First-principles data

According to GW (G0W0 from PBE), ordered Sn0.5Ge0.5O2 (Cmmm) has a calculated Eg of 2.09 eV.

According to PBE, wurtzite beryllia ((0001)-plane biaxial strain: +2.4%) has a calculated lowest direct bandgap of 6.939 eV. In the lab, unstrained BeO (wurtzite, P63mc) shows a band gap of 10.6 eV.

According to LDA, TiO2(B) (C2/m) has a calculated lowest direct bandgap of 3.031 eV. In the lab, TiO2 (anatase, I41/amd) shows a smallest direct gap of 3.5 eV.

According to WC, ordered Al0.5Ga0.5P (P4/mmm) has a V/N of 16.3 A^3/atom.

According to PBEsol, Zr3HfO8 (P-4m2) (+2% biaxial strain in the (001) plane) has a V/N of 11.4 A^3/atom.

According to PBE, TiMo2N3 (P-3m1) has a V/N of 9.9 A^3/atom.

According to PET-OMat-S (machine-learned potential), Zr4ZnAlC2 (P-6m2) (remark: without LO-TO splitting) has a highest Γ-point phonon frequency of 557 cm^-1.

According to MACE-MPA-0 (machine-learned potential), ordered Ta0.2Nb0.8As (C2/m) has a bulk elastic modulus of 134 GPa.

At the PBE level, TaTiIr2 (P4/mmm) shows a density of electronic states g(E) within roughly 0.2 eV on either side of the Fermi level of 0.637 states/eV per atom.

At the HSE06@PBE level, SnSi5C6 (Cm) ((001)-plane biaxial strain: +1.2%) shows a calculated lowest direct bandgap of 2.071 eV.

At the PBEsol level, germanium carbide (GeC) (P6_3mc) (lattice parameters set to SiC values) (remark: without LO-TO splitting) shows a highest Γ-point phonon frequency of 901 cm^-1.

At the PBE level, CoNi3Si4 (R3) (+3% biaxial strain in the (0001) plane) shows a lattice parameter along the a axis of 6.551 angstrom, a c of 7.514 angstrom, a calculated density of 6.196 g/cm3, an average distance from each atom to its closest neighbor of 2.369 angstrom, a distance from nickel to the closest atom in its first coordination shell of 2.382 angstrom and a longest Ni–X distance (X = first-shell neighbor) of 2.881 angstrom.

According to PBE, zinc-blende aluminium phosphide (F-43m) has a calculated Eg of 1.63 eV. In the lab, it shows a band gap of 2.45 eV (300 K, indirect absorption edge).

At the HSE06@PBE level, InGa6AlN8 (Pm) ((010)-plane biaxial strain: +1%) shows a calculated lowest direct bandgap of 2.553 eV.

According to PBEsol, Ni3Cu3Sn2 (Amm2) (+3.6% biaxial strain in the (001) plane, other dimensions held) has a density of electronic states g(E) within roughly 0.2 eV on either side of the Fermi level of 0.569 states/eV per atom, an energy relative to the unstrained structure of 33.36 meV per atom and an average of the two in-plane principal stresses (tension taken as positive) of 10.45 GPa.

According to PBE, AuCuSn8 (C222) ((001)-plane biaxial strain: +1%) has a density of electronic states g(E) within roughly 0.2 eV on either side of the Fermi level of 0.459 states/eV per atom and an energy relative to the unstrained structure of 1.169 meV per atom.

According to PBEsol, η2-AlCu has a lattice parameter along the a axis of 11.97 angstrom, a lattice parameter b of 4.072 angstrom, a c of 6.855 angstrom, a calculated density of 5.480 g/cm3, an average distance from each atom to its closest neighbor of 2.450 angstrom and a β angle of the conventional unit cell of 124.8 °. As measured, it has a density of 5.31 g/cm³ (η).

At the r²SCAN level, HfSiC2 (P3m1) shows a V/N of 13.1 A^3/atom.

At the PET-MAD-S 1.6 (machine-learned potential) level, NaSr2SiCl (P4mm) shows a formation energy from the elements of -0.88 eV/atom.

According to r²SCAN, KPbVO4 (Pnma) has a calculated E_CBM − E_VBM over the mesh k-points only (may exceed the true Eg, taken as 0 if below 0.1 eV) of 3.36 eV.

At the PBEsol level, SnZn2O3 (Cm) shows a conduction-band effective mass of 0.42 mₑ.

According to HSE06@PBE, a two-dimensional crystal of GST124 (GeSb2Te4) (in-plane εxx = εyy = +0.75%) has a calculated lowest direct bandgap of 0.855 eV.

According to PBEsol, La3Ti2N3O4 (I-4m2) (uniaxial ε_[001] = -1.5%, ε⊥ = 0) has an average distance from each atom to its closest neighbor of 2.115 angstrom, a distance from nitrogen to the closest atom in its first coordination shell of 1.902 angstrom and a longest N–X distance (X = first-shell neighbor) of 1.955 angstrom.

At the r2SCAN+rVV10 level, Li2VSe2 (P-4m2) shows a density of electronic states g(E) within roughly 0.2 eV on either side of the Fermi level of 0.284 states/eV per atom, a spin polarisation of the electronic states near the Fermi level of 99.80 % and a largest local spin magnetic moment μ_spin of 2.575 μ_B.

According to PBE, GeTa2C2Sn (P3m1) ((0001)-plane biaxial strain: -1%) has a V/N of 17.2 A^3/atom.

At the PW91 level, Ti2CuAl (Pmmm) (shear strain of +4.5% between the [001] and [100] directions) shows a density of electronic states g(E) within roughly 0.2 eV on either side of the Fermi level of 1.020 states/eV per atom.

At the MS2 level, FeMo2 (P-3m1) (P-3m1 chemical order, 50% hetero-pairs) shows a magnetic moment per atom of 0.85 μB per atom.

At the PBEsol level, Cs2RbInF6 (Fm-3m) shows a softest optical mode frequency at q = 0 (negative if unstable) of -63.47 cm^-1, an ε∞ (isotropic average) of 2.286, a long-wavelength index of refraction (isotropic average) of 1.512 and a signed birefringence (nε − nω) of 0.000.

At the LDA level, KCrSe2 (R-3m) ((0001)-plane biaxial strain: +1.5%) shows a magnetic moment per atom of 0.75 μB per atom. Experiment gives unstrained KCrSe2 (R-3m) a saturation moment per atom of 0.6825 μB (in a saturating field, 2 K, vibrating-sample magnetometry).

At the SevenNet-l3i5 (machine-learned potential) level, Sn3SiC4 (P-43m) shows a formation energy from the elements of 0.57 eV/atom.

According to PBE, L12 Ni3Fe ((001)-plane biaxial strain: +1%) has a calculated density of 8.589 g/cm3, an average distance from each atom to its closest neighbor of 2.503 angstrom, a distance from nickel to the closest atom in its first coordination shell of 2.503 angstrom, a longest Ni–X distance (X = first-shell neighbor) of 2.531 angstrom and an out-of-plane strain ε⊥ for the (001) orientation of -1.200 %.

According to PBE, Sr2RuNbO6 (I4/m) ((001)-plane biaxial strain: +0.8%) has a magnetic moment per atom of 0.10 μB per atom.